Within HSE06, Sr4Au4As3P [Imm2] (biaxially strained by -1.5% in the (001) plane) (remark: without LO-TO splitting) is found to have a highest optical phonon frequency at Γ of 305 cm⁻¹.
ZrPt2O6 [P-31m] was studied in PBEsol, where its lowest zone-center optical phonon frequency (negative if imaginary) equals 154.2 cm⁻¹, its one-third of the trace of the high-frequency dielectric tensor equals 8.354, its average lattice thermal conductivity at 300 K equals 27.23 W m-1 K-1, its κL perpendicular to c at 300 K equals 31.43 W m-1 K-1, its κL,c(300 K) equals 18.82 W m-1 K-1 and its average lattice thermal conductivity of the isotopically pure crystal at 300 K equals 27.81 W m-1 K-1.
Within SevenNet-0+D3(BJ) (machine-learned potential), SbAs3O4F4 [P1] is found to have a lowest zone-center optical phonon frequency (negative if imaginary) of 34.44 cm⁻¹.
YMnPb [P6_3/mmc] was studied in MACE-MPA-0 (machine-learned potential), where its C44 equals 38.52 GPa, its VRH Poisson's ratio equals 0.256, its aggregate compressional wave velocity VP equals 3.690 km s⁻¹, its transverse wave speed cT in a polycrystalline solid equals 2.113 km s⁻¹ and its θD from elastic constants equals 244.6 K.
Within PBEsol, PbZnSeTe [P3m1] (with the lattice vectors of CdZnSeTe) (remark: without LO-TO splitting) is found to have a highest optical phonon frequency at Γ of 238 cm⁻¹.
SnGe3O4 [P1] (biaxially strained by +2.25% in the (001) plane) was studied in DD-r2SCANH, where its computed bandgap energy equals 2.8 eV.
Ba2SeTe [P4/mmm] was studied in LDA, where its relative energy vs. the R-3m polymorph equals 25.56 meV atom⁻¹.
Within HSE06, ZrIn2Al [I4/mmm] (with the lattice vectors of ZrIn2Ga) is found to have a density of states within about 0.2 eV of the Fermi energy of 0.258 states/eV per atom and an average electron speed at the Fermi level of 8.235 10⁵ m/s.
NaLi2AsBr6 [R-3] was studied in HSE06, where its cell volume per atom equals 28 Å³ per atom.
Within PBEsol, Sr3Al2As4 [C2/c] (+1.5% biaxial (100) strain at constant perpendicular cell length) (remark: doubtful) is found to have a one-third of the trace of the high-frequency dielectric tensor of 9.559 and a long-wavelength refractive index n∞ averaged over polarisation directions of 3.092.
wurtzite MgTe [P63mc] (+4.5% shear strain between [11-20] and [1-100]) was studied in AM05, where its ΔE vs. the undeformed cell equals 2.472 meV atom⁻¹ and its shearing stress equals 0.521 GPa.
InAl3Sb4 [Amm2] was studied in PBEsol (remark: without LO-TO splitting), where its highest optical phonon frequency at Γ equals 321 cm⁻¹.
Within r2SCAN, AlPdNiIn [F-43m] is found to have a mean free path of electrons at 300 K of 10.60 nm.
Within SevenNet-0 (machine-learned potential), Nb3Ru4Al [I4/mmm] is found to have an enthalpy of formation of -0.4 eV atom⁻¹.
BeZnB [F-43m] was studied in HSE06, where its computed bandgap energy equals 0.0 eV.
Within PET-MAD-S 1.6 (machine-learned potential), RaAu2Br6 [Immm] (remark: without LO-TO splitting) is found to have a highest optical phonon frequency at Γ of 217 cm⁻¹.
InGa2P2Sb [Imm2] was studied in B3LYP, where its cell volume per atom equals 26 Å³ per atom.
BiSbS2F2 [Pmn21] was studied in HSE06+D3(BJ), where its computed bandgap energy equals 2.4 eV.
SrSi4O9 [C2] was studied in vdW-DF2, where its cell volume per atom equals 12 Å³ per atom.
VCuAs [P4/nmm] was studied in optB88-vdW (remark: doubtful: it includes the strain energy of another functional's geometry), where its enthalpy of formation equals -0.2 eV atom⁻¹.
Hf6TeSe3 [Amm2] was studied in r2SCAN+rVV10, where its density of states within about 0.2 eV of the Fermi energy equals 0.319 states/eV per atom.
CuTi2As3 [P-4m2] was studied in OFR2, where its cell volume per atom equals 16 Å³ per atom.
scandium aluminate [Pmc2_1] (with the lattice vectors of YAlO3) was studied in HSE06, where its computed bandgap energy equals 5.3 eV.
Ti2Ge [I4/mcm] was studied in LDA, where its enthalpy of formation equals -0.6 eV atom⁻¹.
Within HSE06, NiCuAl2 [Fm-3m] is found to have a lowest zone-center optical phonon frequency (negative if imaginary) of 138.8 cm⁻¹.
Within PBEsol, LaZnAs [P6_3/mmc] is found to have an enthalpy of formation of -0.9 eV atom⁻¹.
Within r2SCAN+SOC, Fe2Al [P-3m1] is found to have a net spin moment of 1.6 Bohr magnetons per atom.
Within r2SCAN, K2HgSnSe4 [I-42m] is found to have a lowest zone-center optical phonon frequency (negative if imaginary) of 35.97 cm⁻¹.
In3AlNAs3 [Cm] (with the lattice vectors of In3AlNP3) was studied in PBEsol, where its mean distance to the closest neighbouring atom equals 2.287 Å and its average nearest-neighbor distance at the 4-coordinate As site equals 2.514 Å.
Within PBEsol, Sn2PbSiO8 [Imm2] is found to have a transverse wave speed cT in a polycrystalline solid of 3.071 km s⁻¹ and a θD from elastic constants of 454.7 K.
In2Al3N5 [R3m] (P = 20 GPa) was studied in r2SCAN+D4, where its lowest zone-center optical phonon frequency (negative if imaginary) equals 52.31 cm⁻¹, its one-third of the trace of the high-frequency dielectric tensor equals 5.117 and its long-wavelength refractive index n∞ averaged over polarisation directions equals 2.262.
gamma-indium monoselenide [R3m] (P = 1.5 GPa) was studied in GW (G0W0 from PBEsol), where its computed bandgap energy equals 1.0 eV. When InSe (layered bulk crystal, polytype not specified, R3m) at ambient pressure is measured, the band gap is 1.35 eV (optical transmission).